Computed values

trigonal SrAl2Si2 in #164 by DFT-r2SCAN → volume 22.6 Å³/atom
orthorhombic magnesium metagermanate in #61 by DFT-r2SCAN → volume 11.3 Å³/atom; vs experimental value: MgGeO3 (C2/c): volume = 10.88 Å³/atom (293 K, diffraction)
SnF4 in R3m by DFT-r2SCAN → volume 12.0 Å³/atom; vs experimental value: SnF4 (I4/mmm): volume = 13.01 Å³/atom (diffraction)
LiAlO2 in P4/nmm by DFT-r2SCAN → volume 10.2 Å³/atom; vs experimental value: LiAlO2 (P41212): volume = 10.43 Å³/atom (345 K, diffraction)